formula & space group & system & method & remark & result & experiment \\
\hline
Ir$_{2}$CoMo & No. 38 & - & r2SCAN + SOC & - & orbital magnetic moment of cobalt with spins along the b axis 0.041 μB & - \\
GaCuFe$_{2}$ & No. 139 & - & r2SCAN + SOC & - & Fe orbital magnetic moment (spin quantization axis along c) 0.046 μB; Ga orbital magnetic moment (spin quantization axis along c) 0.000 μB; μ$_{orb}$ of Fe (spins ∥ a) 0.054 μB; μ$_{orb}$ of Ga (spins ∥ a) -0.002 μB & - \\
Sn$_{2}$ZnNiLa & No. 129 & - & r2SCAN meta-GGA & - & K/G 3.45; transverse speed of sound 1.78 km s⁻¹; mean sound velocity v$_{m}$ 2.00 km s⁻¹; Debye temperature T$_{D}$ 214 K & - \\
Cu2VS4 & P-42m & - & r2SCAN+rVV10 & - & volume 20.5 Å^3/atom & - \\
Ga$_{7}$InAu$_{3}$ & No. 167 & - & r2SCAN meta-GGA & - & V$_{zz}$ at the Au nucleus 14.1 ×10²¹ V/m²; electric field gradient asymmetry η at the gold nucleus 0.69; modulus of the gold nuclear quadrupole coupling e²Qq/h 186 MHz; frequency of the uppermost Au NQR line 99.9 MHz & - \\
InAsSe glass (atomic ratio In:As:Se = 9:15:76) & - & - & r2SCAN+rVV10 & - & energy of formation -0.099 eV/atom & - \\
Cs2PtO2 & I4/mmm & - & r2SCAN+rVV10 shifted to the HSE06 gap & - & optical absorption edge at 10 μm⁻¹ (direct transitions only) 3.00 eV & - \\
BaPr2CoS5 & I4/mcm & - & r2SCAN meta-GGA & - & mean Bader atomic volume of barium 26.3 Å^3; mean Bader atomic volume of praseodymium 19.1 Å^3; mean Bader atomic volume of cobalt 12.4 Å^3; mean Bader atomic volume of sulfur 27.3 Å^3 & - \\
Cd$_{2}$SrP$_{2}$ & No. 164 & - & HSE06 + SOC & - & ratio of electrical conductivity to relaxation time at 900 K without doping 0.00052 ×10¹⁸ per Ω m s & - \\
CeSr$_{2}$NaF$_{8}$ & No. 119 & - & HSE06 hybrid DFT & - & computed band-gap energy 4.77 eV & - \\
Ti2O3 & C2/c & - & r2SCAN+U & - & volume 10.9 Å^3/atom & Ti2O3 (R-3c): volume = 10.53 Å³/atom (diffraction) \\
Hf4IrPt3 & Pmm2 & - & r2SCAN meta-GGA & - & V$_{zz}$ at the Ir nucleus 26.7 ×10²¹ V/m²; electric field gradient asymmetry η at the iridium nucleus 0.24; modulus of the iridium nuclear quadrupole coupling e²Qq/h 528 MHz; frequency of the uppermost Ir NQR line 266 MHz & - \\
IrW$_{4}$Ta$_{5}$ & No. 123 & - & r2SCAN meta-GGA & - & V$_{zz}$ at the Ir nucleus -25.6 ×10²¹ V/m²; electric field gradient asymmetry η at the iridium nucleus 0.00; modulus of the iridium nuclear quadrupole coupling e²Qq/h 506 MHz; frequency of the uppermost Ir NQR line 253 MHz & - \\
MgMn6Nb4O18 & P3 & - & r2SCAN meta-GGA & - & paramagnetic Curie–Weiss temperature -231 K & - \\
Zn$_{2}$La$_{13}$ & No. 2 & - & r2SCAN meta-GGA & - & V$_{zz}$ at the Zn nucleus -0.67 ×10²¹ V/m²; electric field gradient asymmetry η at the zinc nucleus 0.94; modulus of the zinc nuclear quadrupole coupling e²Qq/h 1.97 MHz; frequency of the uppermost Zn NQR line 0.526 MHz & - \\
AuPd$_{6}$Nb & No. 123 & - & r2SCAN meta-GGA & - & V$_{zz}$ at the Au nucleus 4.09 ×10²¹ V/m²; electric field gradient asymmetry η at the gold nucleus 0.00 & - \\
TiBa$_{2}$Se$_{4}$ & No. 11 & electron transport & r2SCAN + SOC & - & maximum power factor per unit relaxation time (PF/τ) at 900 K 15 ×10¹⁰ W/(m K² s) & - \\
K$_{2}$Ni(CO$_{3}$)$_{2}$·4H$_{2}$O & No. 14 & at 300 K & r2SCAN+U+rVV10 & - & intragrain lattice thermal conductivity along a for a grain size of 100 nm 1.1 W/mK; b-axis κ$_{ph}$ within one 100 nm crystallite 1.4 W/mK; intragrain lattice thermal conductivity along c for a grain size of 100 nm 1.4 W/mK & - \\
4H-ZnS & P63mc & holes & HSE06 + SOC & - & peak relaxation-time-normalized power factor at 300 K with S at least 100 μV K⁻¹ in absolute value 10 ×10¹⁰ W/(m K² s) & - \\
IrCa$_{2}$Sb$_{2}$ & No. 12 & - & r2SCAN+rVV10 & - & V$_{zz}$ at the Ir nucleus 11.9 ×10²¹ V/m²; electric field gradient asymmetry η at the iridium nucleus 0.20; modulus of the iridium nuclear quadrupole coupling e²Qq/h 235 MHz; frequency of the uppermost Ir NQR line 118 MHz & - \\
Ba$_{2}$OTe & No. 129 & O$_{Te}$ defect, in the growth that favours it most & r2SCAN+rVV10 with HSE06 band edges & - & formation energy (E$_{F}$ = E$_{g}$/2) 1.82 eV & - \\
Sc5CoZn4 & P4/mmm & - & r2SCAN + SOC & - & magnetocrystalline anisotropy energy per unit volume -0.028 MJ/m³; magnetic anisotropy energy (MAE) -0.031 meV per magnetic atom & - \\
Sn$_{2}$PtNiLa & No. 11 & - & r2SCAN meta-GGA & - & V$_{zz}$ at the Pt nucleus 2.91 ×10²¹ V/m²; electric field gradient asymmetry η at the platinum nucleus 0.02 & - \\
La3Pd7Au2 & R-3m & 197Au Mössbauer spectrum & r2SCAN meta-GGA & - & nuclear quadrupole splitting of Au -2.97 mm/s; V$_{zz}$ at the Au nucleus -28.0 ×10²¹ V/m²; electric field gradient asymmetry η at the gold nucleus 0.00 & - \\
Ti$_{2}$RbCl$_{8}$ & No. 2 & - & HSE06 hybrid DFT & - & magnitude of the largest Ti magnetic moment within atomic spheres 0.72 μB & - \\
L10 PtPd & - & - & r2SCAN + SOC & - & Pd orbital magnetic moment (spin quantization axis along c) -0.003 μB; Pt orbital magnetic moment (spin quantization axis along c) 0.105 μB; μ$_{orb}$ of Pd (spins ∥ a) -0.023 μB; μ$_{orb}$ of Pt (spins ∥ a) 0.146 μB & - \\
La$_{2}$O$_{3}$ glass & - & Ni$_{i}$ defect, mean over sites & HSE06 hybrid DFT & this method missed its lab check; a learned potential made the glass & E$_{vert}$(+3→+2) referenced to the valence band maximum 2.20 eV; vertical (Franck–Condon) +3 → +2 transition level below the CBM 2.57 eV; E$_{vert}$(+2→+1) referenced to the valence band maximum 3.96 eV; vertical (Franck–Condon) +2 → +1 transition level below the CBM 0.81 eV; E$_{vert}$(+1→+2) referenced to the valence band maximum 1.26 eV; vertical (Franck–Condon) +1 → +2 transition level below the CBM 3.51 eV & - \\
Cr$_{2}$GaBaO$_{8}$ & No. 147 & - & HSE06 hybrid DFT & - & magnitude of the largest Cr magnetic moment within atomic spheres 0.78 μB & - \\
Ga$_{2}$Si$_{2}$O$_{7}$ & No. 14 & Ga$_{Si}$ defect & HSE06 hybrid DFT & further charges may be stable & charge-state transition level (0/+) referenced to the VBM 0.54 eV; charge-state transition level (0/+) under the CBM 5.29 eV & - \\
o-hafnium(IV) oxide & No. 29 & Er$_{Hf}$ defect, in the growth that favours it most & r2SCAN with HSE06 band edges & - & formation energy (E$_{F}$ = E$_{g}$/2) -0.49 eV & - \\
SnHgK$_{2}$S$_{4}$ & No. 5 & - & r2SCAN+rVV10 & - & V$_{zz}$ at the Hg nucleus -54.8 ×10²¹ V/m²; electric field gradient asymmetry η at the mercury nucleus 0.31; modulus of the mercury nuclear quadrupole coupling e²Qq/h 513 MHz; frequency of the uppermost Hg NQR line 260 MHz & - \\
GaInBa$_{2}$O$_{5}$ & No. 74 & Mg$_{In}$ defect, in the growth that favours it most & r2SCAN with HSE06 band edges & - & defect formation energy ΔH$_{D}$,q (q = 0, E$_{F}$ = E$_{V}$) 1.24 eV & - \\